Simulation summary

Q: What does rev-vdW-DF2 give for orthorhombic Cr$_2$BiBr$_2$I (Pmm2, orthorhombic)?
A: The mass density is 6.087 g/cc, the average distance from each atom to its closest neighbor is 2.606 Å, the a is 3.629 Å, the lattice parameter b is 5.784 Å, the c-axis lattice parameter is 7.794 Å and the mean Bi-site bond distance (CN = 2) is 2.891 Å.

Task: estimate the SevenNet-l3i5 (machine-learned potential) result for trigonal In$_2$GaPAs$_2$ (P3m1, trigonal).
Answer: mean atomic volume 27 Å³/atom

Task: estimate the LDA result for NaCl-type lithium iodide (under 2 GPa pressure).
Answer: mean atomic volume 23 Å³/atom
In experiments on LiI (Fm-3m) at ambient pressure, the volume is 27.00 Å³/atom (diffraction).

Q: What does PET-OMat-S (machine-learned potential) give for monoclinic La$_4$AgAuCu$_2$Se$_8$ (P2, monoclinic) (+1.5% [010] uniaxial strain)?
A: The elastic strain energy is 0.535 meV/atom and the σ (uniaxial, tension positive) is 0.469 GPa.